TlFeSe2 (C2/m): calculated and measured properties

Band gap. Calculations give 1.67 eV with HSE06, 1.78 eV with r2SCANh, 0.96 eV with r2SCAN+rVV10, 0.38 eV with PBE and 1.05 eV with r²SCAN. In the lab it is 0.68 eV (electrical conductivity vs temperature).

Volume. Calculations give 27.42 Å³/atom with PBE, 27.19 Å³/atom with r²SCAN and 25.92 Å³/atom with r2SCAN+rVV10. Measurements give 25.75 Å³/atom (diffraction).